First-principles data

[PET-MAD-S 1.6 (machine-learned potential)] Li2Pb2Se3 [C2/m]: compression modulus = 22 GPa
[PET-OMAD-S (machine-learned potential)] Ag2MgSnSTe3 [Cc]: compression modulus = 37 GPa
[PET-OMAD-S (machine-learned potential)] Sc8AsP3S4 [R-3m]: compression modulus = 99 GPa
[MACE-MPA-0 (machine-learned potential)] Fe2Pd3Ni [C2/m]: compression modulus = 168 GPa
[r2SCAN] TaMoIrRh [Pmmm], in the WMoIrRh lattice: compression modulus = 334 GPa
[HSE06] AlMoIrRh [Pmmm]: compression modulus = 264 GPa
[r2SCAN] TaCuAl [Imma]: compression modulus = 184 GPa
[r2SCAN] Nb4Ag3 [P6/mmm]: compression modulus = 163 GPa
[PET-OMat-S (machine-learned potential)] Zr2SeS [Aem2]: compression modulus = 77 GPa
[r2SCAN] Cu6SbSn [P-6m2]: compression modulus = 115 GPa
[HSE06] Sc3PtCu2 [P4/mmm]: compression modulus = 103 GPa
[PET-OMat-S (machine-learned potential)] Mg2CuAlTe4 [I-42m]: compression modulus = 41 GPa
[SevenNet-l3i5 (machine-learned potential)] CsAlTe2 [C2/c]: compression modulus = 8 GPa
[PBEsol] Fe2Ir5Si [Pbam] (remark: not the ground state): compression modulus = 256 GPa
[PBEsol] Hf3TiFe8 [R3m] (remark: doubtful): compression modulus = 185 GPa
[PET-MAD-S 1.6 (machine-learned potential)] CdSnBe2Te4 [C2]: compression modulus = 34 GPa
[optPBE-vdW] Mg4SeSTe2 [Aem2]: compression modulus = 42 GPa
[PBEsol] Al3MoRu2 [P4/mmm]: compression modulus = 204 GPa
[SevenNet-0 (machine-learned potential)] TiBiO3 [Pm-3m]: compression modulus = 188 GPa
[HSE06] rock-salt NbC [Fm-3m]: compression modulus = 332 GPa [measured: bulk modulus 281 GPa (powder, synchrotron X-ray diffraction in a diamond anvil cell to 38 GPa)]
[EAM (force field)] Ti2Al3Pt3 [R-3m]: compression modulus = 131 GPa
[GFN1-xTB (tight binding)] SiGe2 [C2221]: compression modulus = 59 GPa
[PBEsol] Zr2CdC [P6_3/mmc]: compression modulus = 114 GPa
[MACE-MPA-0+D3(BJ) (machine-learned potential)] La3AsOS2 [C2/m]: compression modulus = 67 GPa
[r2SCAN] Ta2Ni2AlIn [P-4m2]: compression modulus = 167 GPa
[PBEsol] Nb2Co3Si [P6_3/mmc]: compression modulus = 252 GPa
[PBEsol] TaRh [P4/nmm]: compression modulus = 236 GPa
[r2SCAN] Pt3Mn4 [R3] (remark: not the ground state): compression modulus = 140 GPa
[MACE-MPA-0 (machine-learned potential)] Sc6Ni2Ga3Sn [I4mm]: compression modulus = 80 GPa
[MACE-MPA-0 (machine-learned potential)] W2CoPt [Pmmm], in the W2IrPt lattice: compression modulus = 195 GPa
[HSE06] Mg4PdCu3 [P4/mmm]: compression modulus = 73 GPa
[HSE06] La2SiO2 [I4/mmm]: compression modulus = 59 GPa